Within DFT (PBEsol), Cu$_{2}$GaInO$_{4}$ [P$\bar{3}$m1] is found to have a theoretical density of 6.338 g/cm³, a mean NN distance of 1.899 angstrom, a lattice parameter along the a axis of 3.137 angstrom, a c-axis length of 11.54 angstrom and a ⟨d$_{NN}$⟩ (In site, 6-fold coordination) of 2.146 angstrom.

erbium disilicide [P6/mmm] (+1% uniaxial strain along [0001]) was studied in DFT (PBEsol) (remark: doubtful: the cells may be in different spin or electronic states, so their differences needn't come from the stated change), where its electronic density of states near the Fermi level (within about 0.2 eV) equals 3.386 states/eV per atom, its Fermi-surface average of v$_{F}$ equals 0.580 10⁵ m/s, its spin polarization near the Fermi level equals -90.67 %, its largest atomic spin magnetic moment equals 2.368 μB and its elastic strain energy equals 32.54 meV per atom.

Au$_{10}$CdSn [C2] (+1.5% biaxial strain in the (001) plane) was studied in DFT (PBEsol), where its maximum distance from Cd to its first-shell neighbors equals 2.989 angstrom and its strain along the (001) plane normal equals -1.792 %.

Within DFT (PBEsol), α-germanium telluride [R3m] (+0.5% uniaxial strain along [11-20]) is found to have a cell volume per atom of 26.2 Å³/atom. In experiments on unstrained GeTe (Fm-3m), the volume is 26.81 Å³/atom (diffraction).

Within r2SCAN meta-GGA, GeGa$_{2}$Te$_{4}$ [I$\bar{4}$m2] (at 4 GPa) (remark: doubtful) is found to have an electronic density of states near the Fermi level (within about 0.2 eV) of 0.405 states/eV per atom.

NaMn$_{7}$O$_{12}$ [Im$\bar{3}$] was studied in PBE+U, where its cell volume per atom equals 10.3 Å³/atom.

Within DFT (PBE), Pb$_{2}$SnTiO$_{6}$ [Fm$\bar{3}$m] is found to have an electron band mass of 0.29 m_0.

Within PET-OMat-S (machine-learned potential), CaHfH$_{6}$ [R$\bar{3}$m] is found to have a cell volume per atom of 7.7 Å³/atom.